DFT results

When orthorhombic MnFe2O4 in Imma is calculated with r2SCAN+U, the volume is 11 Å³ per atom. Experiment gives MnFe2O4 (Fd-3m) a volume of 10.96 Å³/atom (diffraction).

When Ba2Lu2O4Te in P-1 is calculated with PBE, the volume is 22 Å³ per atom.

When scheelite-type CeGeO4 is calculated with r2SCAN+U, the volume is 12 Å³ per atom.

We ran r2SCAN+U on monoclinic Fe2GeO5 in Cc and found that its volume is 10 Å³ per atom.

We ran r²SCAN on triclinic LiV3O6 in P-1 and found that its volume is 9 Å³ per atom.

We ran PBE on trigonal LiYTe2 in P3m1 and found that its volume is 32 Å³ per atom.

When hexagonal CaFe2Co3 in P6/mmm is calculated with PBE, the volume is 14 Å³ per atom.

We ran HSE06 on cubic NaBaYWO6 in F-43m and found that its volume is 14 Å³ per atom.